{"compound": "ZrGa2-type TiAl2", "system": "(100) plane strained biaxially by -2%", "measured": "unstrained TiAl2 (Cmmm): volume = 16.09 Å³/atom (diffraction)", "method": "HSE03", "volume [Å³ per atom]": 15.3}
{"compound": "ordered Ta0.5Nb0.5Pt5", "space_group": "C2/m, monoclinic", "method": "r2SCAN", "volume [Å³ per atom]": 15.6}
{"compound": "MgNiCuSn", "space_group": "F-43m, cubic", "method": "r2SCAN", "volume [Å³ per atom]": 14.9}
{"compound": "LaPdMnGe2", "space_group": "I-4m2, tetragonal", "system": "(110) plane strained biaxially by -1%", "method": "HSE06", "volume [Å³ per atom]": 19.5}
{"compound": "Y2AgAu3In2", "space_group": "P-4m2, tetragonal", "method": "TM", "volume [Å³ per atom]": 20.5}
{"compound": "Zr2Si2TeSe", "space_group": "P4mm", "system": "-1% biaxial strain in the (110) plane", "method": "PET-OMAD-S (machine-learned potential)", "volume [Å³ per atom]": 19.2}
{"compound": "Cu2MoBr6", "space_group": "R-3, rhombohedral", "system": "(0001) plane strained biaxially by +1.2%", "method": "HSE06+D3(BJ)", "volume [Å³ per atom]": 24.9}
{"compound": "TiAuAl", "space_group": "F-43m", "method": "EAM (force field)", "volume [Å³ per atom]": 20.7}
{"compound": "Ga2AlPAs2", "space_group": "P3m1, trigonal", "system": "(0001) plane strained biaxially by -0.75%", "method": "OFR2", "volume [Å³ per atom]": 21.4}
{"compound": "Al3BN4", "space_group": "P-43m, cubic", "method": "MS0", "volume [Å³ per atom]": 9.2}
{"compound": "Ag3AuTeSe", "space_group": "R3, rhombohedral", "system": "(0001) plane strained biaxially by -0.8%", "method": "PET-MAD-S 1.6 (machine-learned potential)", "volume [Å³ per atom]": 23.9}
{"compound": "kesterite Cu2ZnGeTe4", "system": "uniaxial strain ∥ [100]: +2%", "method": "PBEsol", "volume [Å³ per atom]": 26.7}
{"compound": "ordered Sb2Te1.25S1.75", "space_group": "Pm, monoclinic", "method": "rVV10", "volume [Å³ per atom]": 30.2}
{"compound": "W5Fe", "space_group": "P4/mmm, tetragonal", "method": "HSE06", "volume [Å³ per atom]": 15.3}
{"compound": "HfZrGe2O8", "space_group": "Cm, monoclinic", "system": "under 15 GPa pressure", "method": "r²SCANh+SOC", "volume [Å³ per atom]": 11.3}
{"compound": "La3Sn", "space_group": "I4/mmm, tetragonal", "measured": "La3Sn (Pm-3m): volume = 33.65 Å³/atom (diffraction)", "method": "PBEsol", "volume [Å³ per atom]": 30.2}
{"compound": "HfAgInSn", "space_group": "Pmmm, orthorhombic", "method": "vdW-DF-cx", "volume [Å³ per atom]": 20.3}
{"compound": "InGa4AlSb6", "space_group": "P3m1", "system": "-3% uniaxial strain along [11-20]", "method": "PBEsol", "volume [Å³ per atom]": 29.2}
{"compound": "Ti6O", "space_group": "P-31m", "system": "-2% uniaxial strain along [11-20]", "measured": "unstrained Ti6O (P-31m): volume = 15.43 Å³/atom (diffraction)", "method": "HSE06", "volume [Å³ per atom]": 14.9}
{"compound": "Mo3Si4", "space_group": "I4/mmm", "method": "r2SCAN", "volume [Å³ per atom]": 13.7}
{"compound": "2H-metallic silver", "measured": "volume = 17.81 Å³/atom (diffraction)", "method": "rMS-RPBEl", "volume [Å³ per atom]": 17.3}
{"compound": "yttrium sulfofluoride (YSF)", "space_group": "Pnma, orthorhombic", "measured": "YSF (P63/mmc): volume = 19.88 Å³/atom (diffraction)", "method": "HSE06", "volume [Å³ per atom]": 20.6}
{"compound": "AlB4N5", "space_group": "I-4m2, tetragonal", "method": "r2SCAN", "volume [Å³ per atom]": 6.7}
{"compound": "Zr2Ti2GeSi", "space_group": "P4mm, tetragonal", "system": "(001) plane strained biaxially by +2%", "method": "PBEsol", "volume [Å³ per atom]": 17.9}
{"compound": "SnPb3S3Se", "space_group": "R3m, rhombohedral", "method": "PBEsol", "volume [Å³ per atom]": 25.8}
{"compound": "Ta4Nb4NiPd3", "space_group": "I4mm", "system": "at 6 GPa", "method": "HSE06", "volume [Å³ per atom]": 16.0}
{"compound": "Sn2C3", "space_group": "I-4m2, tetragonal", "method": "PBEsol", "volume [Å³ per atom]": 13.7}
{"compound": "ordered MgS0.5Se0.5", "space_group": "R-3m, rhombohedral", "system": "(0001) plane strained biaxially by +0.5%", "method": "PET-OMAD-S+D3(BJ) (machine-learned potential)", "volume [Å³ per atom]": 18.2}
{"compound": "ordered Mg0.4Zn0.6O", "space_group": "I4/mmm, tetragonal", "system": "(001) plane strained biaxially by +1%", "method": "PET-OMAD-S+D3(BJ) (machine-learned potential)", "volume [Å³ per atom]": 9.5}
{"compound": "Ga2PN", "space_group": "P4/mmm", "system": "+1.2% biaxial strain in the (001) plane", "method": "OFR2", "volume [Å³ per atom]": 13.5}
{"compound": "InGa4N3As2", "space_group": "R3m, rhombohedral", "method": "vdW-DF2", "volume [Å³ per atom]": 18.5}
{"compound": "SrRuCuSi2", "space_group": "I-4m2, tetragonal", "method": "PET-OMat-S (machine-learned potential)", "volume [Å³ per atom]": 17.9}